Benchmark for C4H14N2O10Te2V2 (P21/c)

Volume: calculated: r²SCAN+U+rVV10 9.59 Å³/atom | measured: 9.90 Å³/atom (100 K, diffraction)